Computed values

With SevenNet-l3i5 (machine-learned potential), we obtain for YScAl2N4 (No. 160) (remark: without LO-TO splitting) a top optical phonon of 796 cm-1. With DFT (r2SCAN), we obtain for SrNiO2 (P4/mmm) a volume of 13.0 Å³/atom. Experimentally, SrNiO2 (Cmcm) has a volume of 14.34 Å³/atom (diffraction). With DFT-PBEsol, we obtain for KTlInTiCl6 (R3) (+2% biaxial strain in the (11-20) plane) a density of states within about 0.2 eV of the Fermi level of 0.730 states/eV per atom, a spin polarisation near the Fermi level of 100 %, a largest spin moment on one atom of 0.828 μB, an energy relative to the unstrained cell of 1.327 meV/atom and a mean in-plane stress, positive in tension of 0.350 GPa. Calculations on Zr3SnSe6Te2 (P1) (at 2 GPa) with r²SCAN+D3(BJ) yield a density of states within about 0.4 eV of the Fermi level of 0.197 states/eV per atom. Calculations on C4O2Se4 (P21/c) (-0.75% biaxial strain in the (010) plane) with HSE06+D3 yield a volume of 20.2 Å³/atom. Calculations on Ag12Sn2BiP (I4/mmm) with optB88-vdW yield a calculated band gap of 0.00 eV. Calculations on low cristobalite (SiO2) with non-SCC DFTB (tight binding) yield a volume of 13.5 Å³/atom. In experiments on it, the volume is 14.35 Å³/atom (diffraction). With TM, we obtain for Fe3Ir (P4/mmm) (+3.6% biaxial strain in the (001) plane) a calculated band gap of 0.00 eV. With N12, we obtain for RbPbBi (P63mc) (+1% biaxial strain in the (11-20) plane) a calculated band gap of 0.15 eV. Calculations on Y2BiSe (No. 227) with PET-OMat-S (machine-learned potential) yield a bulk modulus of 64 GPa. With DFT (LDA), we obtain for Ca4Mg2As2BiSb (No. 8) ([001] axis strained uniaxially by +0.5%) a hole mass (harmonic mean over directions) of 0.349 m_e. Calculations on SrVSb2 (No. 166) with MACE-MPA-0 (machine-learned potential) (remark: doubtful: it relaxed to a cell whose proportions differ from the given one's by over 8%) yield an elastic constant C44 of 31.96 GPa, a Poisson's ratio (Hill average) of 0.342, a longitudinal speed of sound in a polycrystal of 3.611 km/s, a transverse speed of sound in a polycrystal of 1.769 km/s and an elastic Debye temperature of 195.3 K. Calculations on Cs2UO4 (No. 65) ([100] axis strained uniaxially by +3%) with hybrid DFT (HSE06) yield a longest distance from Cs to its first shell of neighbours of 3.122 Å and a mean transverse strain of -0.860 %. Calculations on PbHgS2 (No. 123) with DFT-PBEsol yield a density of states within about 0.2 eV of the Fermi level of 0.300 states/eV per atom. Calculations on Na2AuCoO4 (No. 6) (+2% biaxial strain parallel to (100)) with DFT-PBEsol yield a net moment of 0.00 μB/atom. Calculations on Na2IrF6 (No. 162) (at 5 GPa) with rev-vdW-DF2 yield a volume of 12.3 Å³/atom.